DFT results

* CoAl2, slab cut parallel to the (001) plane, around 8 angstroms thick, outermost aluminum swapped out for titanium: r2SCAN meta-GGA work function 3.90 eV
* PbZnTe2 (P63mc), sheet, 1 layer: r2SCAN+D3(BJ) (remark: doubtful) electron affinity 3.90 eV
* B20 FeSi, (001) surface, 4.4 Å slab: DFT (PBE) (remark: doubtful) calculated lowest direct band-gap energy E_dir 0.255 eV [expt.: bulk FeSi (cubic FeSi (B20), P213): smallest direct gap 0.07 eV (single crystal, 7 K, spectroscopic ellipsometry)]
* TaWMo2S8 (Pmm2), neutral W-on-S antisite (next to 1 Mo and 2 W), 24-atom cell: r2SCAN+rVV10 density of states N(E) averaged over approximately E_F ± 0.4 eV 0.212 states/eV per atom
* ordered In0.4Al0.6As (Cm), neutral As vacancy (site 4 of 5), 30-atom supercell: r2SCAN meta-GGA calculated largest energy gap near the Fermi level 0.745 eV, calculated gap between the highest occupied and lowest unoccupied levels 0.000 eV
* TiVO4 (Pmn21), (100) surface, 7.4 Å slab: PBE+U largest atomic spin magnetic moment 1.495 Bohr magnetons
* PbBi (P4/mmm), (110) surface, 5.0 Å slab: r2SCAN meta-GGA work function 3.59 eV
* beta-MoTe2, nanosheet, number of layers: 1: rev-vdW-DF2 work function 4.69 eV [expt.: MoTe2 (1T' (monoclinic), P21/m): work function 4.5 eV (film, UPS)]
* FePd (R-3m): DFT (PBE) a 2.720 Å, c lattice constant 13.04 Å, ρ 9.681 g/cm3, mean nearest-neighbour distance 2.681 Å, minimum distance between any two atoms 2.681 Å
* SnPtS4 (C2/m): PBE+D3(BJ) enthalpy of formation -0.51 eV/atom
* TaMoTe4 (P-6m2), neutral Mo-on-Te antisite (next to 3 Mo), 24-atom cell, from the pure elements: DFT (PBE) (remark: doubtful: it includes the strain energy of another functional's geometry) ΔE_f 3.85 eV
* Y2Sc2InN5 (C2/m): DFT (PBEsol) minimum distance between any two atoms 2.198 Å
* rock-salt RbBr (Fm-3m), (110) surface, 19.4 Å slab: PBE0@PBE calculated lowest direct band-gap energy E_dir 5.711 eV [expt.: bulk RbBr (Fm-3m): band gap 7.2 eV]
* ordered AlP0.5As0.5 (R3m), Se substituting for P, substitution level 1/7: DFT (PBEsol) a 3.947 Å, c lattice constant 19.35 Å, average of the 4 shortest interatomic distances from the doping site 2.547 Å, relative change in mean atomic volume 0.461 %
* ordered Hf0.5Zr0.5O2 (P-4m2), neutral Hf vacancy, supercell size: 24 atoms, reference: pure elements: DFT (PBEsol) ΔE_f 16.76 eV
* BiSb3STe5 (Cm): PBE+D3(BJ) a 7.340 Å, unit-cell edge length b 4.238 Å, c lattice constant 19.70 Å
* rock-salt ZnO (Fm-3m), (001) surface, 19.2 Å slab: PW91 ionization energy 5.15 eV [expt.: ZnO (P63mc): ionisation energy 7.82 eV (photothreshold)]
* zinc-blende Sn0.5Ge0.5, (110) surface, 8.8 Å thick hydrogen-passivated film: r2SCAN+rVV10 electron affinity 3.83 eV
* YAlO3 (R-3c), Cd substituting for Al, x_Cd = 25%: revPBE calculated largest energy gap near the Fermi level 4.438 eV, calculated gap between the highest occupied and lowest unoccupied levels 0.000 eV
* BiSbI6 (P312): GLLB-SC conduction-band effective mass 0.39 m_e
* Ga2Al3As5 (Cm), (11-20) surface, 4.0 Å film: r2SCAN meta-GGA electron affinity 3.62 eV
* Pd, (110) surface, 12.3 Å slab: PET-MAD-S 1.6 (machine-learned potential) surface energy 1.85 J/m^2 [expt.: Pd (fcc, Fm-3m): mean surface energy 2.1 J/m²]
* WC-type NbN (P-6m2): PET-MAD-S 1.6 (machine-learned potential) V/N 11.0 A^3/atom [expt.: volume 10.44 Å³/atom (diffraction)]
* Ni, (0001) film, about 8 Å thick, with Pd for the outermost Ni: DFT (PBE) density of states N(E) averaged over approximately E_F ± 0.2 eV 1.289 states/eV per atom, near-E_F spin polarization -68.47 %, largest atomic spin magnetic moment 0.800 Bohr magnetons
* IrCu2Al3 (Cmmm), neutral Al vacancy (8-fold site), 24-atom cell: DFT-LDA density of states N(E) averaged over approximately E_F ± 0.4 eV 0.245 states/eV per atom
* WSeTe (P-3m1), sheet, 2 layers: PBE+D3(BJ) electron affinity 3.29 eV
* TaMoSe4 (Cm): r2SCAN+rVV10 density of states N(E) averaged over approximately E_F ± 0.2 eV 0.505 states/eV per atom
* KCaCO3F (P-6m2), (11-20) surface, 7.7 Å slab: r2SCAN+D3(BJ)-ATM surface energy 0.63 J/m^2
* FeB-type TiSi (Pnma), (010) surface, 3.6 Å slab: r2SCAN meta-GGA calculated VBM–CBM gap 0.00 eV [expt.: bulk TiSi (Pnma): band gap 0 eV (metallic, no gap)]
* ordered RbO3I0.5Br0.5 (R3m): WC V/N 17.3 A^3/atom
* VNbO4 (I-4m2), (100) surface, 7.8 Å slab: DFT (PBEsol) magnetization M 0.33 Bohr magnetons per atom
* MnP-type FeP (Pnma), (100) surface, 10.2 Å slab: DFT (PBEsol) (remark: not the ground state) density of states N(E) averaged over approximately E_F ± 0.2 eV 0.728 states/eV per atom, near-E_F spin polarization -23.50 %, largest atomic spin magnetic moment 1.117 Bohr magnetons